DFT results

CaTaN2 in R-3m was studied in a learned potential, quasi-harmonic to first order, on a structure that the potential relaxed and DFT didn't, where its αc (300 K, MLIP) equals 9.0 ppm/K. Within r2SCAN+rVV10, RhZnSb in F-43m, no. 216 is found to have a mass density of 8.69 g/cm³, an E_hull (compound itself excluded from the hull) of 122 meV atom⁻¹, a cohesive energy of the solid of 3.78 eV/atom and a D(EF) of 0.48 per eV per atom. GaPO4 in I-4, no. 82 was studied in r2SCAN+rVV10, where its theoretical smallest valence-to-conduction band separation at the same k-point equals 5.85 eV. In the lab, GaPO4 (P3121) shows a band gap of 7.1 eV. Within r2SCAN, Zr3Zn in Pm-3m is found to have a theoretical Eg of 0.00 eV. Within r2SCAN, of the electrons alone, Ra2SrCl6 in P-62m is found to have a birefringence Δn of 0.024 and an index of refraction (n) of 1.762. Li2PtH6 in Fm-3m was studied in r2SCAN, where its Raman scattering efficiency of the strongest peak in the 1800–2800 cm⁻¹ range equals 1860.7 10⁻⁹ per cm and steradian. Within r2SCAN, MgHg2 in I4/mmm, no. 139 is found to have a r2SCAN logarithmically averaged phonon energy ħω_log of 5.1 meV, a London magnetic penetration depth of the defect-free crystal from r2SCAN of 36 nm, a ξ0 (clean limit, r2SCAN) of 1121 nm, a superconducting gap variation over the Fermi surface (r2SCAN) of 57 %, an electron–phonon coupling constant times mean square phonon energy in r2SCAN of 49 meV² and a thermodynamic critical field Hc at 0 K of 6 mT. Within PBEsol, BaCu2In3 in P6/mmm is found to have a mass density of 7.51 g/cm³ and a D(EF) of 0.37 per eV per atom. PbTeO3 in R3m, no. 160 was studied in HSE06, where its net spin moment equals 0.00 Bohr magnetons per atom. Within r2SCAN, Au2BeGaPb in P4/nmm, no. 129 is found to have an E_f of -0.05 eV/atom. Within r2SCAN, SrI2F in P4/nmm is found to have a lowest of the three principal plasma energies of 0.00 eV, a total solar absorptance of a smooth, flat surface of 42 %, a Q_LSP (−ε′/ε″) at 633 nm of 5.56, an optical reflectance for 633 nm light of 64 % and a light transmittance τv of a layer of thickness 10 nm under daylight illumination of 97 %. Within r2SCAN+rVV10, GaO(OH) in P21/m is found to have a mass density of 4.93 g/cm³ and a cohesive energy of the solid of 4.51 eV/atom. Experimentally, GaO(OH) (orthorhombic, Pnma) has a density of 5.23 g/cm³ (298 K).